DFT results

Q: What does HSE06@PBE give for AlAuO3 (space group C2/c, #15)?
A: The computed band gap is 2.96 eV.

Task: estimate the HSE06@PBE result for ZrSi5N8 (space group I-4).
Answer: computed band gap 4.80 eV

Q: What does DFT (LDA) give for ScKO2 (space group R-3m, #166) (+1.5% axial strain in the [1-100] direction)?
A: The computed band gap is 3.49 eV.

Q: What does DFT-PBE give for a free-standing 2D crystal of TiZrTaS6?
A: The computed band gap is 0.00 eV.

Q: What does DFT-PBE give for Ge6SSe2Te3 (space group C2, #5)?
A: The computed band gap is 0.26 eV.

Task: estimate the HSE06@PBE result for BeCdSSe (space group R3m).
Answer: computed band gap 2.91 eV

Task: estimate the DFT-PBEsol result for NbHfPb2O6 (space group P4/mmm, #123) (under biaxial strain of +1.5% in the (100) plane).
Answer: computed band gap 0.00 eV

Q: What does DFT-PBEsol give for GeSiO4 (space group Cmmm) (-1.2% uniaxial strain along [001])?
A: The computed band gap is 3.24 eV.

Task: estimate the PW91+U result for TiZrLi4Si2O10 (space group P4mm, #99) (under biaxial strain of +1.2% in the (001) plane).
Answer: computed band gap 3.66 eV

Q: What does AM05 give for Ti3Zr2N5 (space group R-3m, #166) (under biaxial strain of -1% in the (0001) plane)?
A: The computed band gap is 0.00 eV.

Task: estimate the HSE06@PBE result for AlGaAs2 (space group Cm, #8) (uniaxial strain ∥ [100]: +1.6%, transverse dimensions constant).
Answer: computed band gap 1.72 eV

Q: What does HSE06@PBE give for matlockite-type BaFCl (+1% axial strain in the [110] direction)?
A: The computed band gap is 6.88 eV.

Q: What does revPBE+D3(BJ) give for AlBiO3 (space group R-3c, #167)?
A: The computed band gap is 2.57 eV.

Q: What does DFT-PBEsol give for SnSi2O6 (space group C2, #5)?
A: The computed band gap is 3.35 eV.

Q: What does DFT-PBE give for γ-titanium monoaluminide (at 1.5 GPa)?
A: The computed band gap is 0.00 eV.
Experiment gives TiAl (phase not stated) at ambient pressure a band gap of 0 eV (metallic, no gap).

Task: estimate the DFT-r2SCAN result for pyrochlore silver tantalate (under biaxial strain of +1.2% in the (110) plane).
Answer: computed band gap 1.34 eV

Q: What does DFT-PBE give for elemental iron (space group Fm-3m, #225) (under biaxial strain of +0.8% in the (001) plane) (remark: doubtful)?
A: The computed band gap is 0.00 eV.
Measurements on unstrained Fe (Im-3m) find a band gap of 0 eV (a metal, no gap).

Task: estimate the rev-vdW-DF2 result for Zn2Sb2O5 (space group P-3m1, #164) (remark: doubtful: the gap is so narrow that the bands may be crossed or inverted).
Answer: computed band gap 0.07 eV

Q: What does DFT-PBE give for Li2TiO3 (space group C2/c) (on the lattice of Li2ZrO3)?
A: The computed band gap is 2.17 eV.

Q: What does vdW-DF-C09 give for Al8TaTi3 (space group Imm2, #44) (under biaxial strain of -1% in the (010) plane)?
A: The computed band gap is 0.00 eV.

Task: estimate the DFT-HSE06 result for In2PAs (space group P-4m2, #115) (+1.5% axial strain in the [001] direction).
Answer: computed band gap 0.86 eV

Task: estimate the HSE06@PBE result for a free-standing 2D crystal of tungsten(IV) oxide.
Answer: computed band gap 2.25 eV

Q: What does DFT-PBE give for tin(IV) oxide (space group P6_222, #180)?
A: The computed band gap is 1.84 eV.
When SnO2 (P42/mnm) is measured, the optical gap is 3.63 eV (powder, diffuse reflectance).

Task: estimate the DFT-PBE result for Li2GaAlO4 (space group C2221) (+2% biaxial strain in the (001) plane, other dimensions held).
Answer: computed band gap 3.67 eV

Q: What does DFT (LDA) give for Ge2InGaTe5 (space group P3m1, #156) (+2% biaxial strain in (0001), no Poisson relaxation)?
A: The computed band gap is 0.00 eV.

Q: What does DFT-r2SCAN give for V3Al3N8 (space group P-6, #174)?
A: The computed band gap is 0.00 eV.

Task: estimate the PBE+D3(BJ) result for zinc-blende AlAs (space group F-43m) (at 6 GPa).
Answer: computed band gap 1.31 eV
When AlAs (F-43m) at ambient pressure is measured, the band gap is 2.16 eV (298 K).

Q: What does HSE06@PBE give for AlGa2N3 (space group P3m1, #156) (under biaxial strain of +0.75% in the (0001) plane)?
A: The computed band gap is 3.64 eV.
In the lab, AlGa2N3 (alloy, P63mc) shows a band gap of 4.09 eV (film, photoluminescence peak).

Task: estimate the HSE06@PBE result for a free-standing 2D crystal of BiAsSe2Te.
Answer: computed band gap 1.38 eV

Task: estimate the DFT-PBEsol result for Nb3Ta2N5 (space group P-6m2, #187) (under biaxial strain of -0.75% in the (0001) plane).
Answer: computed band gap 0.00 eV

Task: estimate the HSE06@PBE result for Ga2TeSe (space group P3m1, #156) (+1.6% axial strain in the [11-20] direction).
Answer: computed band gap 0.29 eV
Measurements on GaTe0.5Se0.5 (alloy, monoclinic, C2/m) find a band gap of 1.8 eV (nanostructure, photoluminescence).

Q: What does DFT-HSE06 give for a sheet of TiSnSSe3 (+1% uniaxial strain along a shortest lattice vector)?
A: The computed band gap is 0.00 eV.